Computed values

Ge2ScSbTe5 in Cm
functional: r2SCAN
mean electron mass: 0.11 m_e

ordered Hf0.5Ti0.5Si0.5Ge0.5O4 in Imm2, #44
functional: SevenNet-0 (machine-learned potential)
shear modulus (Hill average): 113.4 GPa
Young's modulus (Hill average): 290.5 GPa
Poisson's ratio (Hill average): 0.281
longitudinal speed of sound in a polycrystal: 7.787 km/s
transverse speed of sound in a polycrystal: 4.299 km/s
elastic Debye temperature: 656.3 K

CoPtAl2 in P4/mmm, #123
functional: PET-OMat-S (machine-learned potential)
lowest optical phonon at the zone centre (negative if imaginary): 120.6 cm⁻¹

Cs2S3 (dicesium trisulfide) in Cmc2_1, #36
functional: PBE
hole mass (harmonic mean over directions): 3.962 m_e

Be in P63/mmc
functional: r2SCAN
volume: 8.0 Å³/atom
lab value: volume 8.11 Å³/atom (diffraction)

Ca4GeN4 in P21/c
functional: r2SCAN
lattice constant a: 9.231 Å
lattice constant b: 6.027 Å
lattice constant c: 11.11 Å
density: 3.466 g/cm³
mean distance to the nearest neighbour: 2.114 Å
β of the conventional cell: 116.3 °
lab value: a = 9.282, b = 6.043, c = 11.161 Å (on the paper's own axes)

ordered Ge0.25Si0.75 in C2/m, #12, +1.5% uniaxial strain along [100]
functional: GFN1-xTB (tight binding)
calculated smallest direct gap: 0.658 eV

GeBi2Te4 in R-3m, #166
functional: HSE06
calculated smallest direct gap: 0.920 eV
lab value: band gap 0.18 eV

TiRuO4 in P-421m
functional: PBEsol
calculated band gap: 0.00 eV

InCuSc2O4 in P-6m2, #187
functional: r2SCAN
volume: 13.5 Å³/atom

Al2Te3 in P-3m1, +1.2% uniaxial strain along [11-20]
functional: PBE+D3(BJ)
mean transverse strain: -0.410 %

ZrRuP in Pnma, +1% uniaxial strain along [001], other dimensions held
functional: r2SCAN
mean distance to the nearest neighbour: 2.522 Å
shortest distance from P to its first shell of neighbours: 2.405 Å
longest distance from P to its first shell of neighbours: 2.770 Å